Computed values

| Compound | Symmetry | Case | expt. | Functional | Computed band-gap energy [eV] |
|---|---|---|---|---|---|
| WRhAl2 | Cmmm | - | - | hybrid DFT (HSE06) | 0.0 |
| CaMgGa2Al | - | (100) film, about 11 Å thick, with Ge for the outermost Al | - | HISS | 0.0 |
| Ga2STe2(100) | Imm2 | 12.3 Å film | - | DFT (r2SCAN) | 1.8 |
| Mg3Zn2Sn | P4/mmm | - | - | r2SCAN+SOC | 0.0 |
| Y5PtZn4(110) | P4/mmm | 7.5 Å film | - | hybrid DFT (HSE06) | 0.0 |
| NbCuAl(110) | I4mm | 8.1 Å film | - | DFT-PBEsol | 0.0 |
| CsYHgSe3(110) | Cmcm | 12.2 Å film | bulk CsYHgSe3 (Cmcm): band gap 2.54 eV (single crystal, (001) face, single-crystal optical absorption) | hybrid DFT (HSE06) | 2.9 |
| VWIrRh5 | Amm2 | - | - | hybrid DFT (HSE06) | 0.0 |
| Ta3NbCr3 | P-6m2 | - | - | HISS | 0.0 |
| Sc3RhCo2Ge3(010) | Amm2 | 16.6 Å film | - | HISS | 0.0 |
| PdAu | - | (100) film, about 9 Å thick ({0001} on the underlying hexagonal axes), with Cu for the outermost Au | - | DFT (r2SCAN) | 0.0 |
| Ta4FeZn(101) | P4/mcc | 7.8 Å film | - | HSE12 | 0.0 |